DFT results

DFT (r2SCAN) run on RbGaO2 in Pbca finished: compression modulus = 69 GPa
r2SCAN+rVV10 run on Mg₂AsN₃ in Cmc2₁, (110) surface finished: E_surf = 1.9 J/m2
hybrid DFT (HSE06) run on Hg2GeS4 in I-42m finished: net spin moment = 0.0 μB/atom
optB86b-vdW run on CuSr₂N₂ in I4/mmm finished: ρ_calc = 4.90 g cm⁻³, E_compound − E_competing phases = 35 meV/atom, DOS at the Fermi level = 0.64 per eV per atom
r2SCAN+rVV10 run on Cu₄Sc₃Si₄ in Immm finished: ρ_calc = 5.12 g cm⁻³, E_compound − E_competing phases = -35 meV/atom, atomisation energy per atom = 5.07 eV per atom, DOS at the Fermi level = 0.20 per eV per atom
DFT (r2SCAN) run on double perovskite TaInBa₂O₆ finished: atomic volume = 14 Å^3/atom
DFT (r2SCAN) run on Ir₃Cr in Pm3̄m finished: net spin moment = 0.3 μB/atom
DFT (r2SCAN) run on IrRu₂Ba₃O₉ in R3̄m, (011̄2) surface finished: E_surf = 1.0 J/m2
DFT (r2SCAN) run on Gd2Mg3Cd in P63/mmc finished: calculated band gap Eg = 0.0 eV
hybrid DFT (HSE06) run on W₇TeO₂₄ in P1 finished: calculated Eg^SOC = 3.20 eV
G₀W₀@r2SCAN run on BiO₂ in C2/c, against: water finished: calculated G0W0 band gap = 2.51 eV; vs expt.: optical gap = 2.0 eV (at an unstated temperature)
RPBE run on Ni₃Fe₅ in Cmmm, (221) surface finished: E_surf = 1.9 J/m2
DFT (r2SCAN) run on Zr₂NiS₄ in C2/m, (100) surface finished: E_surf = 0.4 J/m2
DFT (r2SCAN) run on Co₄MgScB₄ in P4/mmm finished: ρ_calc = 5.87 g cm⁻³, E_compound − E_competing phases = 21 meV/atom, atomisation energy per atom = 5.30 eV per atom, DOS at the Fermi level = 0.45 per eV per atom
r2SCAN+rVV10 run on In₂SbAs in I4̄2d finished: equilibrium crystal shape (ECS) elongation = 1.01, flatness of the Wulff construction = 1, Wulff area ratio A_{hkl}/A_total for the dominant form = 59 %, average surface energy γ_avg of the Wulff particle = 0.62 J/m2, E_form (5 nm NP) = -0.114 eV per atom, ECS sphericity = 0.93
RPA, on RPBE's structures run on LiPd2Ag3 in P4/mmm, (001) surface, sites: 1 finished: RPA adsorption energy of O = 1.61 eV, OH adsorption energy (RPA) = 0.28 eV, E_ads(O) − E_ads(OH) (RPA) = 1.33 eV